DFT results

Formula; Space group; Functional; Static dielectric constant κ; experiment
gamma-silver iodide; -; BLYP; 8; static permittivity = 7 (zinc blende)
wolframite-type MnMoO4; P2/c; BLYP; 26; MnMoO4 (C2/m): static permittivity = 8.5 (ceramic, microwave frequency)
Sr2YbNbO6 (strontium ytterbium niobium oxide); P21/c; B3LYP; 34; static permittivity = 31 (ceramic, microwave frequency)
rhombohedral praseodymium aluminate; -; B3LYP; 26; static permittivity = 25 (approximate)
zircon-type yttrium orthovanadate; -; PBE+U; 13; static permittivity = 9.9 (polycrystal, microwave dielectric measurement)
phenacite (beryllium silicate); -; r2SCAN meta-GGA; 6; static permittivity = 6.21 (phenakite)
rock-salt calcium selenide; -; r²SCAN+rVV10; 11; static permittivity = 7.8
barium zinc fluoride (BaZnF4); Cmc21; r²SCANh; 12; -